Compound & Space group & Method & Result & lab value \\
\hline
Mn$_{6}$OF$_{11}$ & C2, no. 5 & r²SCAN+U & magnetisation 0.46 T & - \\
Eu$_{2}$BN$_{2}$I & P2$_{1}$/m, no. 11 & DFT (r2SCAN) & magnetisation 1.19 T & - \\
K3Sr2NpO6 & C2/m & DFT (r2SCAN) & magnetisation 0.11 T & - \\
Al$_{2}$NiMn & P4/mmm, no. 123 & DFT (r2SCAN) & magnetisation 0.68 T; spin polarisation at Fermi level -12 % & Ni0.5Mn0.5Al (alloy, Pm-3m): saturation moment per atom = 0.385 μB (4 K, vibrating sample magnetometry) \\
Mn$_{3}$Cr & P-4m2, no. 115 & DFT (r2SCAN) & magnetisation 0.74 T; spin polarisation at Fermi level -12 % & - \\
K2LiPu3O12 & R-3m & DFT (r2SCAN) & magnetisation 0.039 T & - \\
EuMoO4Br & P-1 & DFT (r2SCAN) & magnetisation 0.55 T; spin polarisation at Fermi level 85 % & - \\
ScNiRu2B & P4/mmm & DFT (r2SCAN) & magnetisation 0.044 T; spin polarisation at Fermi level 34 % & - \\
MnTiGeO6 & P42nm & r²SCAN+U & magnetisation 0.40 T & - \\
Cs2U(BO3)2 & R-3m & r²SCAN+U & magnetisation 0.13 T & - \\
Ir$_{5}$MoV$_{4}$ & P4/mmm, no. 123 & DFT (r2SCAN) & magnetisation 0.25 T; spin polarisation at Fermi level -7 % & - \\
Cr$_{2}$Tl$_{3}$LiCl$_{9}$ & P-3m1, no. 164 & r²SCAN+U & magnetisation 0.23 T & - \\
NiBa$_{2}$C$_{2}$ & P-3m1, no. 164 & DFT (r2SCAN) & magnetisation 0.12 T; spin polarisation at Fermi level 15 % & - \\
Rh$_{9}$FeTa$_{2}$ & P4/mmm, no. 123 & DFT (r2SCAN) & magnetisation 0.27 T; spin polarisation at Fermi level 12 % & - \\
Bi$_{2}$K$_{5}$F$_{12}$ & C2/m, no. 12 & DFT (r2SCAN) & magnetisation 0.029 T; spin polarisation at Fermi level -17 % & - \\
Cr$_{2}$AlS$_{4}$ & Fd-3m, no. 227 & DFT (r2SCAN) & magnetisation 0.63 T; spin polarisation at Fermi level 85 % & - \\